Calculated properties

Calculations on Li2NbSbO6 (R-3) with GLLB-SC yield a computed bandgap of 4.94 eV.
Calculations on hcp iridium (P6₃/mmc, no. 194) with optB88-vdW yield a cell volume per atom of 14.8 Å^3/atom. Experiment gives Ir (Fm-3m) a volume of 14.15 Å³/atom (diffraction).